Computed values

Q: What does MACE-MPA-0 (machine-learned potential) give for hafnium disilicide (HfSi2) (Immm) (remark: doubtful: it relaxed to a cell whose proportions differ from the given one's by over 8%)?
A: The G_Hill is 47.50 GPa, the E_VRH is 127.1 GPa, the ΔE relative to Fddd is 148.4 meV/atom, the Hill-averaged Poisson ratio is 0.338, the v_L (polycrystal) is 4.900 km/s and the polycrystalline transverse sound velocity is 2.425 km/s.

Task: estimate the DFT (PBEsol) result for PbMgSeTe (P3m1) (at 4.5 GPa).
Answer: harmonic mean of the directional hole effective masses 0.393 m0

Q: What does r²SCAN+rVV10 give for Hf2S3Te (P3m1)?
A: The V/N is 24.0 Å^3/atom.

Q: What does r2SCAN meta-GGA give for titanium monoaluminide (TiAl) (R-3m)?
A: The electronic DOS in a window of about ±0.2 eV centered on the Fermi energy is 1.040 states/eV per atom.

Q: What does SevenNet-l3i5 (machine-learned potential) give for Zn2HfBa (P4/mmm) (remark: doubtful: it relaxed to a cell whose proportions differ from the given one's by over 8%)?
A: The lowest zone-centre optic mode frequency (negative when imaginary) is 63.00 cm⁻¹.

Q: What does SevenNet-0 (machine-learned potential) give for LiNbO3-type MgTiO3 (R3c)?
A: The lowest zone-centre optic mode frequency (negative when imaginary) is 217.6 cm⁻¹.

Task: estimate the DFT (PBE) result for AlBN2 (P3m1).
Answer: low-frequency dielectric constant 10.7

Q: What does r2SCAN meta-GGA give for GaBAs2 (P-4m2)?
A: The ρ is 5.322 g cm⁻³, the average nearest-neighbor distance ⟨d_NN⟩ is 2.217 Å, the a is 3.660 Å, the lattice parameter c is 5.366 Å and the average distance from the As site to its 4 nearest neighbors is 2.274 Å.

Task: estimate the DFT-LDA result for sodium niobium oxide (NaNbO3) (Pm-3m) (on the lattice of NaWO3).
Answer: average nearest-neighbor distance ⟨d_NN⟩ 2.076 Å and average distance from the Nb site to its 6 nearest neighbors 1.917 Å

Q: What does DFT (PBEsol) give for Ga3Sc2AlN6 (P3m1) (+2% uniaxial strain along [0001], other dimensions held)?
A: The calculated minimum direct energy gap is 1.632 eV.

Q: What does DFT (PBEsol) give for LaAg5 (P6/mmm)?
A: The formation energy is -0.16 eV atom⁻¹.

Task: estimate the DFT-LDA result for LiYH2F2 (R3m).
Answer: calculated minimum direct energy gap 3.211 eV

Task: estimate the optB88-vdW result for wurtzite tin monocarbide.
Answer: V/N 17.0 Å^3/atom

Q: What does MACE-MPA-0 (machine-learned potential) give for WNbN2Cl2 (Cm) (remark: doubtful: it includes the strain energy of another functional's geometry)?
A: The formation energy is -0.53 eV atom⁻¹.

In the lab, unstrained TaC (Fm-3m) shows a volume of 11.04 Å³/atom (diffraction).
Q: What does DFT (PBE) give for rock-salt tantalum monocarbide (-1.5% uniaxial strain along [001])?
A: The V/N is 11.0 Å^3/atom.

Task: estimate the vdW-DF-cx result for a sheet of Pt2VS6.
Answer: electronic DOS in a window of about ±0.2 eV centered on the Fermi energy 0.410 states/eV per atom, spin polarization ratio near the Fermi energy 98.69 % and largest atomic spin magnetic moment 1.116 μB

Q: What does SevenNet-l3i5 (machine-learned potential) give for aluminium sulphide (Al2S3) (R-3c) (+3% biaxial strain in the (0001) plane, other dimensions held)?
A: The lowest zone-centre optic mode frequency (negative when imaginary) is 156.3 cm⁻¹.

Task: estimate the DFT (PBEsol) result for Ga2In4Sb3As3 (Cm).
Answer: average distance from the Sb site to its 4 nearest neighbors 2.737 Å

Task: estimate the r2SCAN meta-GGA result for ordered Mg0.8Cd0.2Te (R3m).
Answer: harmonic mean of the directional hole effective masses 0.426 m0

Task: estimate the r2SCAN meta-GGA result for orthorhombic platinum monosilicide (Pnma) (-2.25% biaxial strain in the (010) plane, other dimensions held).
Answer: electronic DOS in a window of about ±0.2 eV centered on the Fermi energy 0.206 states/eV per atom, elastic strain energy 21.56 meV/atom and average in-plane stress (tensile positive) -10.84 GPa

Task: estimate the optB88-vdW result for ZnSnO2 (P4mm).
Answer: calculated minimum direct energy gap 1.926 eV

Q: What does PET-MAD-S 1.6+D3(BJ) (machine-learned potential) give for MoWS3Se (Cm) (-1% biaxial strain in the (100) plane)?
A: The V/N is 18.2 Å^3/atom.

Q: What does r2SCAN meta-GGA give for beta′-ZnAg?
A: The electronic DOS in a window of about ±0.2 eV centered on the Fermi energy is 0.236 states/eV per atom and the average Fermi velocity is 15.21 10⁵ m/s.

Q: What does DFT (PBEsol) give for Mg2SO (P4/mmm) (-0.5% biaxial strain in the (001) plane)?
A: The a is 3.384 Å, the lattice parameter c is 4.769 Å, the ρ is 2.939 g cm⁻³, the average nearest-neighbor distance ⟨d_NN⟩ is 2.384 Å, the shortest center-to-vertex distance in the S coordination polyhedron is 2.384 Å and the d_max from S to its first coordination shell is 2.393 Å.

Task: estimate the DFT (PBE) result for Ta8C5 (R-3m).
Answer: a 6.251 Å, lattice parameter c 15.25 Å, ρ 14.55 g cm⁻³, average nearest-neighbor distance ⟨d_NN⟩ 2.190 Å, shortest center-to-vertex distance in the C coordination polyhedron 2.185 Å and d_max from C to its first coordination shell 2.209 Å

Task: estimate the SevenNet-l3i5 (machine-learned potential) result for Cu6GeGa (Pmm2).
Answer: formation energy -0.06 eV atom⁻¹

Q: What does PET-OMat-S (machine-learned potential) give for CrRuHfN3 (I4mm)?
A: The formation energy is -0.60 eV atom⁻¹.

Task: estimate the r2SCAN meta-GGA result for a sheet of MoHfS4 (+2.25% biaxial strain in its plane).
Answer: VBM depth below vacuum 6.40 eV

Task: estimate the MACE-MPA-0 (machine-learned potential) result for SnAgPtMn (F-43m).
Answer: elastic constant C11 124.3 GPa, elastic constant C12 125.6 GPa and elastic constant C44 51.53 GPa

Task: estimate the PBE+D3(BJ) result for ordered GaTe0.25Se0.75 (P3m1) (+1.2% uniaxial strain along [11-20]).
Answer: harmonic mean of the directional hole effective masses 0.139 m0, elastic strain energy 0.809 meV/atom and uniaxial stress (tension positive) 0.914 GPa

Task: estimate the DFT (PBEsol) result for a sheet of TiMnCl6.
Answer: net magnetic moment μ 0.62 μB per atom

Task: estimate the DFT (PBE) result for a sheet of GeBiSbTe4 (+2% uniaxial strain in its plane, at right angles to a shortest lattice vector).
Answer: transverse in-plane strain ε_trans -0.372 %